{"compound": "L10 NiFe", "space_group": "P4/mmm", "system": "uniaxial [001] strain of +1.6%", "method": "SevenNet-0 (machine-learned potential)", "average volume per atom [Å3/atom]": 11.3, "experiment": "unstrained NiFe (P4/mmm): volume = 11.49 Å³/atom (diffraction)"}
{"compound": "NbSnS4", "system": "isolated sheet", "method": "r2SCAN meta-GGA", "density of states N(E) averaged over approximately EF ± 0.2 eV [states/eV per atom]": 0.449}
{"compound": "Mg2Zn3O5", "space_group": "I-4m2", "system": "-0.75% uniaxial strain along [001]", "method": "DFT-LDA", "me* [m_0]": 0.23}
{"compound": "ordered Sn0.5Ge0.5Te", "space_group": "Pmc21", "method": "PBE+rVV10L", "remark": "doubtful", "theoretical minimum vertical band gap [eV]": 0.509}
{"compound": "Li2V2O3Te3", "space_group": "R3", "method": "DFT (PBEsol)", "density of states N(E) averaged over approximately EF ± 0.2 eV [states/eV per atom]": 0.323, "spin polarization P close to the Fermi level [%]": 56.45}
{"compound": "KTiSe2", "space_group": "R3m", "system": "ε_biax = -4.5% in the (0001) plane, all other strains zero", "method": "DFT-LDA", "density of states N(E) averaged over approximately EF ± 0.2 eV [states/eV per atom]": 0.614, "mean carrier speed at the Fermi energy [10⁵ m/s]": 3.095, "largest on-site spin moment [μB]": 0.000}
{"compound": "IrNi2Cu2", "space_group": "I4/mmm", "method": "vdW-DF-C09", "theoretical E_gap [eV]": 0.00}
{"compound": "Pb5Si2C3", "space_group": "Cm", "method": "DFT (PBEsol)", "average Pb-site bond length (first coordination sphere) [Å]": 2.947}